compound; symmetry; case; expt.; functional; remark; result
thallous telluride (Tl2Te); C2/c, no. 15; -; -; PBE0; -; calculated band gap 1.54 eV
iridarsenite (iridium diarsenide); -; -; -; B3LYP; -; E_f -0.54 eV per atom
BaHgSe2; Pmc2_1, no. 26; -; volume = 30.76 Å³/atom (153 K, diffraction); AM05; -; atomic volume 30.9 Å³ per atom
alpha-sodium tetrathiophosphate; -; -; highest zone-centre phonon = 570 cm⁻¹ (powder, 100 K, Raman); revPBE+D3; without LO-TO splitting; highest Γ-point phonon frequency 554 cm^-1
InI; Cmcm; -; volume = 37.35 Å³/atom (diffraction); DFT-PBEsol; -; atomic volume 34.6 Å³ per atom
NdGaO3; Pnma; -; -; DFT-r2SCAN; -; highest zone-centre mode frequency (LO/TO splitting included) 695 cm^-1
dicesium carbonate (Cs2CO3); P2_1/c, no. 14; -; -; r²SCAN+rVV10; it relaxed far from the starting structure; cohesive energy (E_c) 4.91 eV per atom
zinc hexathiohypodiphosphate (Zn2P2S6); C2/m, no. 12; on the r2SCAN+rVV10 structure; band gap = 3.5 eV; G0W0@r²SCAN, plus r²SCAN's shift by spin-orbit coupling; -; calculated band gap 3.49 eV